First-principles data

When ZnO (zinc(II) oxide) (space group F-43m, cubic) (+2.25% equibiaxial strain in (001)) is calculated with PBEsol, the calculated density is 5.693 g/cm³, the mean distance to the closest neighbouring atom is 1.977 Å, the shortest Zn–X distance (X in the first shell) is 1.977 Å, the distance from Zn to its farthest first-shell neighbor is 1.977 Å and the εzz (z normal to the (001) plane) is -3.642 %. Measurements on unstrained ZnO (zincite, P63mc) find a density of 5.675 g/cm³ (298 K, theoretical, from X-ray diffraction).
We ran PBEsol on ordered Zn0.5Hg0.5Se (space group P-4m2, tetragonal) and found that its calculated density is 6.895 g/cm³, its mean distance to the closest neighbouring atom is 2.507 Å, its mean Zn–neighbor distance (4 nearest neighbors) is 2.461 Å and its mean Hg–neighbor distance (4 nearest neighbors) is 2.646 Å.
We ran PBEsol on Rb2BrCl (space group P4/mmm) and found that its calculated density is 3.151 g/cm³, its mean distance to the closest neighbouring atom is 3.354 Å, its mean Cl–neighbor distance (6 nearest neighbors) is 3.354 Å and its mean Br–neighbor distance (6 nearest neighbors) is 3.354 Å.
We ran PBEsol on ordered Ta0.5Nb0.5 (space group Pm-3m, cubic) and found that its calculated density is 12.93 g/cm³, its mean distance to the closest neighbouring atom is 2.837 Å, its mean Nb–neighbor distance (8 nearest neighbors) is 2.837 Å and its mean Ta–neighbor distance (8 nearest neighbors) is 2.837 Å.
When CaF2 (space group Fm-3m) (-1% biaxial strain in the (001) plane) is calculated with PBEsol, the calculated density is 3.291 g/cm³, the mean distance to the closest neighbouring atom is 2.339 Å, the shortest F–X distance (X in the first shell) is 2.339 Å, the distance from F to its farthest first-shell neighbor is 2.339 Å and the εzz (z normal to the (001) plane) is 0.595 %. In experiments on unstrained CaF2 (CaF2 type, Fm-3m), the density is 3.18 g/cm³.
We ran PBEsol on Ti2PtAl (space group I4/mmm) and found that its calculated density is 8.684 g/cm³, its mean distance to the closest neighbouring atom is 2.710 Å, its length of lattice vector a is 3.832 Å, its cell length c is 8.274 Å and its average Pt-site bond length (12 nearest neighbors) is 2.783 Å.
When A15 Mo3Ge is calculated with PBEsol, the calculated density is 10.16 g/cm³, the mean distance to the closest neighbouring atom is 2.524 Å, the length of lattice vector a is 4.902 Å and the average Mo-site bond length (14 nearest neighbors) is 2.849 Å. When Mo3Ge (Pm-3n) is measured, the density is 9.7 g/cm³ (cubic) and a = 4.933 Å (A15).
We ran PBEsol on rock-salt TaC (space group Fm-3m) and found that its calculated density is 14.64 g/cm³, its mean distance to the closest neighbouring atom is 2.220 Å, its length of lattice vector a is 4.440 Å and its mean Ta–neighbor distance (6 nearest neighbors) is 2.220 Å. As measured, TaC (Fm-3m) has a density of 14.48 g/cm³ (theoretical (fully dense)) and a = 4.46 Å (fcc).
When PtIn2 (space group Fm-3m) is calculated with PBEsol, the calculated density is 10.91 g/cm³, the mean distance to the closest neighbouring atom is 2.759 Å, the length of lattice vector a is 6.371 Å and the average Pt-site bond length (8 nearest neighbors) is 2.759 Å. In the lab, PtIn2 (Fm-3m) shows a density of 10.94 g/cm³ (damiaoite) and a = 6.36 Å (CaF2 type).
When Pd2Ag3 (space group P-3m1, trigonal) is calculated with PBEsol, the calculated density is 10.01 g/cm³, the mean distance to the closest neighbouring atom is 2.649 Å, the length of lattice vector a is 4.377 Å, the cell length c is 5.365 Å and the mean radius of the first coordination shell around the silver site is 2.857 Å.
When Ag3Sb (space group P-3m1, trigonal) is calculated with PBEsol, the calculated density is 9.673 g/cm³, the mean distance to the closest neighbouring atom is 2.873 Å, the length of lattice vector a is 3.085 Å, the cell length c is 9.276 Å and the average Sb-site bond length (12 nearest neighbors) is 3.057 Å. Measurements on Ag3Sb (dyscrasite, Pmm2) find a density of 9.75 g/cm³ (calculated from X-ray cell).
When SrMgSi (space group P-6m2, hexagonal) is calculated with PBEsol, the calculated density is 2.877 g/cm³, the mean distance to the closest neighbouring atom is 2.902 Å, the length of lattice vector a is 4.540 Å, the cell length c is 4.526 Å and the average Mg-site bond length (3 nearest neighbors) is 2.621 Å.
When Heusler YCu2In is calculated with PBEsol, the calculated density is 7.855 g/cm³, the mean distance to the closest neighbouring atom is 2.832 Å, the length of lattice vector a is 6.540 Å and the average Cu-site bond length (8 nearest neighbors) is 2.832 Å. Experiment gives it a = 6.601 Å (MnCu2Al type).
We ran r2SCAN on NbN (niobium mononitride) (space group P63mc, hexagonal) and found that its calculated density is 6.765 g/cm³, its mean distance to the closest neighbouring atom is 1.973 Å, its length of lattice vector a is 3.176 Å, its cell length c is 6.009 Å and its shortest Nb–X distance (X any atom) is 1.973 Å. In the lab, NbN (fcc, Fm-3m) shows a density of 8.47 g/cm³.
We ran PBEsol on ordered Mg2Sn0.25Si0.75 (space group Pm-3m, cubic) and found that its calculated density is 2.484 g/cm³, its mean distance to the closest neighbouring atom is 2.771 Å, its length of lattice vector a is 6.429 Å, its mean Si–neighbor distance (8 nearest neighbors) is 2.764 Å and its mean Sn–neighbor distance (8 nearest neighbors) is 2.844 Å.
We ran PBEsol on zinc-blende GaSb (space group F-43m) (-1% uniaxial strain along [001]) and found that its calculated density is 5.599 g/cm³, its mean distance to the closest neighbouring atom is 2.642 Å, its shortest Ga–X distance (X in the first shell) is 2.642 Å, its distance from Ga to its farthest first-shell neighbor is 2.642 Å and its ⟨ε⊥⟩ is 0.330 %. As measured, unstrained GaSb (F-43m) has a density of 5.6 g/cm³.
When CaCd2P2 (space group P-3m1) is calculated with PBEsol, the calculated density is 5.002 g/cm³, the mean distance to the closest neighbouring atom is 2.672 Å, the length of lattice vector a is 4.252 Å, the cell length c is 6.931 Å and the average Cd-site bond length (4 nearest neighbors) is 2.643 Å. In the lab, it shows a density of 4.87 g/cm³ (CaAl2Si2 type, X-ray density, X-ray diffraction) and a = 4.277, c = 7.031 Å (diffraction).
When BaCu2Se2 (space group I4/mmm) is calculated with r2SCAN, the calculated density is 6.519 g/cm³, the mean distance to the closest neighbouring atom is 2.680 Å, the length of lattice vector a is 4.040 Å, the cell length c is 13.18 Å and the average Se-site bond length (4 nearest neighbors) is 2.503 Å. Experiment gives it a = 4.04, c = 13.185 Å (diffraction).
When ordered Cd0.5Zn0.5Se (space group R3m, rhombohedral) is calculated with PBEsol, the calculated density is 5.523 g/cm³, the mean distance to the closest neighbouring atom is 2.491 Å, the length of lattice vector a is 4.134 Å, the cell length c is 20.46 Å and the average Cd-site bond length (4 nearest neighbors) is 2.605 Å.
We ran PBEsol on rock-salt ScSe (space group Fm-3m) (+1.5% uniaxial strain along [110]) and found that its calculated density is 5.219 g/cm³, its mean distance to the closest neighbouring atom is 2.696 Å, its shortest Se–X distance (X in the first shell) is 2.696 Å, its distance from Se to its farthest first-shell neighbor is 2.705 Å and its ⟨ε⊥⟩ is -0.510 %.
When PdAuCu6 (space group Fm-3m, cubic) is calculated with PBEsol, the calculated density is 11.36 g/cm³, the mean distance to the closest neighbouring atom is 2.605 Å, the length of lattice vector a is 7.369 Å, the mean Au–neighbor distance (12 nearest neighbors) is 2.605 Å and the mean Pd–neighbor distance (12 nearest neighbors) is 2.605 Å.
We ran PBEsol on HfTi2C3 (space group I4/mmm, tetragonal) and found that its calculated density is 7.988 g/cm³, its mean distance to the closest neighbouring atom is 2.136 Å, its length of lattice vector a is 3.128 Å, its cell length c is 13.19 Å and its average Ti-site bond length (6 nearest neighbors) is 2.197 Å.
When TiMo2CN2 (space group P-6m2, hexagonal) is calculated with PBEsol, the calculated density is 7.893 g/cm³, the mean distance to the closest neighbouring atom is 2.146 Å, the length of lattice vector a is 2.860 Å, the cell length c is 8.310 Å and the average Mo-site bond length (6 nearest neighbors) is 2.152 Å.
When ordered GaSb0.25As0.75 (space group P-43m, cubic) is calculated with PBEsol, the calculated density is 5.376 g/cm³, the mean distance to the closest neighbouring atom is 2.490 Å, the length of lattice vector a is 5.781 Å and the average Sb-site bond length (4 nearest neighbors) is 2.587 Å.